DFT results

| crystal | symmetry | case | method | remark | result | experiment |
|---|---|---|---|---|---|---|
| ordered In0.25Ga0.25Al0.5Sb | Cm, #8 | - | PET-OMat-S (machine-learned potential) | - | θ$_{D}$ from elastic constants 238.2 K | - |
| SnGeTe2 | Cm | Al substituting for Sn, 1 in 9 | AM05 | - | computed highest occupied to lowest unoccupied eigenvalue gap 0.000 eV | - |
| stishovite (SiO$_{2}$) | P4$_{2}$/mnm | neutral vacant Si site, cell size N$_{atoms}$ = 24 | PBEsol+D3(BJ) | doubtful: the moment doesn't fit the electron count, so bands are partly filled on this k-mesh | computed widest DOS gap near the Fermi level E$_{F}$ 5.551 eV; computed highest occupied to lowest unoccupied eigenvalue gap 0.000 eV | undoped SiO2 (P42/mnm): optical gap 8.75 eV (single crystal, 290 K, optical absorption threshold) |
| MgAu$_{2}$Al intermetallic | P6$_{3}$/mmc | - | EAM (force field) | - | minimum optical phonon frequency ω$_{min}$ at the Γ point (imaginary modes negative) 47.97 cm⁻¹ | - |
| titanium iridium silicide (TiIrSi) | Pnma | neutral vacant Ir site, 24-atom supercell, referenced to the pure elements | PET-OMat-S (machine-learned potential) | - | defect formation enthalpy ΔH$_{f}$ 2.90 eV | - |
| PbCs$_{2}$GeI$_{2}$Br$_{4}$ | I4/mmm | - | PET-OMat-S (machine-learned potential) | - | enthalpy of formation -1.24 eV/atom | - |
| magnesium tin oxide (MgSnO$_{3}$) | C2/m | (0 0 1) facet, slab thickness = 18.1 Å | rigid-ion Morse (force field) | - | surface energy σ 1.06 J/m² | - |
| Zr2NC | R-3m | (11-20) surface, 4.9 Å film | GGA-PBEsol | - | surface energy σ 3.35 J/m² | - |
| TiMo3N4 | P-6m2 | S substituting for N (next to 6 Mo), under +1.5% of biaxial strain in the (0001) plane, 1 in 16 | GGA-PBE | - | density of electronic states g(E) within roughly 0.4 eV on either side of the Fermi level 0.498 states/eV per atom | - |
| yttrium scandium indium nitride (YSc$_{3}$InN$_{5}$) | Imm2 | (0 1 0) facet, slab thickness = 9.2 Å | GGA-PBEsol | - | surface energy σ 1.10 J/m² | - |
| indium gallium selenide (InGaSe$_{2}$) | R3m | - | r²SCAN+D3(BJ) | - | a-axis lattice constant 3.880 Å; c-axis length 24.75 Å; ρ 5.287 g/cm^3; average distance from each atom to its closest neighbor 2.554 Å; avg. interlayer spacing 8.252 Å | - |
| indium aluminum nitride (InAlN$_{2}$) | - | film with its surfaces parallel to the (11-20) planes, approximately 8 Å thick, indexed in the ordered unit cell, with Ga on the outermost In sites | GGA-PBEsol | - | E$_{vac}$ − E$_{CBM}$ 4.35 eV | - |
| MoSeTe | Cm | neutral Te vacancy (site 1 of 4), 24-atom cell, from the pure elements | DFT-LDA | doubtful: it includes the strain energy of another functional's geometry | defect formation enthalpy ΔH$_{f}$ 2.74 eV | - |
| nickel indium sulfide (Ni$_{3}$In$_{2}$S$_{2}$) | R-3m | neutral vacant In site (8-fold site), 28-atom supercell, referenced to the pure elements | GGA-PBEsol | - | defect formation enthalpy ΔH$_{f}$ 1.79 eV | - |
| orthorhombic-I HfO$_{2}$ | Pbca | - | HSE | - | computed band-gap energy 5.64 eV | HfO2 (amorphous): band gap 5.7 eV (electron energy loss spectroscopy) |
| TiAlO3 | R-3 | Pb substituting for Ti, 1 in 8 | r²SCAN | - | density of electronic states g(E) within roughly 0.4 eV on either side of the Fermi level 0.192 states/eV per atom; spin polarization P close to the Fermi level 97.56 %; total spin moment per cell 6 μB; maximum local spin moment 0.635 μB | - |